Simulation summary

Formula & Symmetry & System & Functional & Remark & Volume [Å³/atom] & measured \\
\hline
GaNbO$_{4}$ (gallium niobate) & C2/m & (001) biaxial strain, ε = -1.5% & PET-MAD-S 1.6 (machine-learned potential) & - & 12.2 & unstrained GaNbO4 (C2): volume = 12.59 Å³/atom (diffraction) \\
Mg3NBi & Pm-3m & at 20 GPa & LDA & - & 14.1 & - \\
Co$_{3}$Ga$_{2}$InSc$_{6}$ & Cmmm & - & r2SCAN & doubtful & 17.9 & - \\
Ba$_{2}$PbSiZn$_{2}$ & Amm2 & - & r²SCAN+rVV10 & - & 29.5 & - \\
Ba2ZnH6 & P-3m1 & - & PBEsol & - & 12.8 & - \\
FrH$_{2}$Pt & Cmcm & - & PET-MAD-S 1.6 (machine-learned potential) & - & 24.4 & - \\
BaSr2Ca2O5 & C2/m & - & PBEsol & - & 16.2 & - \\
ordered CdSnAs$_{0.5}$Sb$_{1.5}$ & C2 & uniaxial strain ∥ [100]: +1.5% & B3LYP+SOC & - & 35.3 & - \\
1T-HfS2 & P-3m1 & +1.5% biaxial strain in the (0001) plane & HSE06+D3(BJ) & - & 21.4 & - \\
rutile niobium dioxide & - & - & HSE06 & - & 11.6 & NbO2 (I41/a): volume = 11.69 Å³/atom (diffraction) \\
Ni$_{5}$Sn & Cmmm & - & SevenNet-0 (machine-learned potential) & - & 12.2 & - \\
SrCl$_{2}$ (strontium chloride) & P$\bar{3}$m1 & - & rev-vdW-DF2 & - & 31.6 & SrCl2 (Fm-3m): volume = 28.30 Å³/atom (diffraction) \\
rhombohedral potassium niobate & - & (11$\bar{2}$0) biaxial strain, ε = -1% & r²SCAN+D3(BJ) & - & 12.7 & unstrained KNbO3 (P4mm): volume = 12.98 Å³/atom (diffraction) \\
MgAs4 & P21/c & - & BEEF-vdW & - & 24.4 & MgAs4 (P41212): volume = 22.91 Å³/atom (diffraction) \\
LiCo2Si & Fm-3m & - & WC & - & 9.9 & - \\
B$_{2}$PbSe$_{4}$ & I422 & - & PET-OMat-S (machine-learned potential) & - & 22.9 & - \\